Computed values

With DFT-PBEsol, we obtain for CsK₂OsO₄ [I4̄m2] an atomic volume of 19.4 Å³/atom. Calculations on the (110) face of TaRu₃Ge₂ [P4/mmm] (8.5-Å-thick slab) with DFT (LDA) (remark: doubtful: it includes the strain energy of another functional's geometry) yield a surface formation energy of 1.92 J/m². With DFT (LDA), we obtain for VW₂Si₆ [C222] a DOS near E_F (about ±0.4 eV) of 0.279 states/eV per atom. With DFT-HSE06, we obtain for a (110) film of BeGeN2 (about 7 Å thick (on the ordered crystal's own axes), with Mg for the outermost Be) a theoretical minimum direct energy gap of 2.563 eV. Calculations on palladium on the zinc site in chalcopyrite-type zinc tin antimonide (1/10 substitution) with DFT-r2SCAN yield a length of lattice vector a of 6.310 Å, a c of 12.63 Å, an average nearest-neighbor distance at the 4-coordinate dopant site of 2.576 Å and an atomic volume change ΔΩ/Ω_0 of -0.303 %. Calculations on iridium on the rhodium site (next to 12 Rh) in Rh₇Co [Fm3̄m] (1/28 substitution) with HSE12s (remark: not the ground state) yield a DOS near E_F (about ±0.4 eV) of 0.693 states/eV per atom, a spin polarization near E_F of -0.75 %, a total spin moment m_s of the cell of 13.61 μB and a maximum local spin moment of 2.667 μB. With PET-OMAD-S (machine-learned potential), we obtain for a neutral Te vacancy (6-fold site) in Pd2Te3 [R-3m] (35-atom cell, Pd-rich) a ΔE_f of 1.38 eV. Calculations on the (112̄0) face of IrB₃ [P6₃/mmc] (7.3-Å-thick slab) with DFT-HSE06 yield a vacuum work function of 5.37 eV. With DFT (LDA), we obtain for a neutral lead monovacancy (site 6 of 6) in Pb₆S₂Se₃Te [P3m1] (36-site supercell, all Δμ = 0 relative to the elemental phases) (remark: doubtful: it includes the strain energy of another functional's geometry) a ΔE_f of 2.38 eV. In experiments on undoped Ba2ScSbO6 (Fm-3m), the band gap is 4.2 eV (powder, diffuse reflectance). With GW (G0W0 from r2SCAN), we obtain for bismuth on the antimony site in Ba₂ScSbO₆ [Fm3̄m] (1/4 substitution) a theoretical largest gap near E_F of 4.096 eV and a theoretical energy separation between the highest filled and lowest empty states of 4.096 eV. Calculations on MgYRh₄Sb₂ [R3̄m] with SOGGA yield a DOS near E_F (about ±0.2 eV) of 0.558 states/eV per atom. Calculations on a neutral germanium monovacancy (site 4 of 8) in Ge₂Si [Cm] (germanium-rich, 72 atoms/cell) with DFT-HSE06 (remark: doubtful: it includes the strain energy of another functional's geometry) yield a ΔE_f of 3.33 eV. With DFT-PBEsol, we obtain for zirconium on the lanthanum site in BaLa₂MnS₅ [I4/mcm] (1/8 substitution) (remark: not the ground state) a length of lattice vector a of 7.815 Å, a c of 13.40 Å, an average nearest-neighbor distance at the 8-coordinate dopant site of 2.784 Å and an atomic volume change ΔΩ/Ω_0 of -2.511 %. Calculations on the (101) face of Ru₂Al₃ [I4/mmm] (12.0-Å-thick slab) with DFT (LDA) yield a vacuum work function of 4.25 eV. Calculations on the (100) face of Mg₂ZnO₃ [Cmc2₁] (14.7-Å-thick slab) with rigid-ion Morse (force field) yield a surface formation energy of 1.27 J/m². With DFT-HSE06, we obtain for a neutral Hf interstitial in Hf3B2Bi [P63/mmc] (36-atom cell, from the pure elements) (remark: doubtful: it includes the strain energy of another functional's geometry) a ΔE_f of 5.47 eV.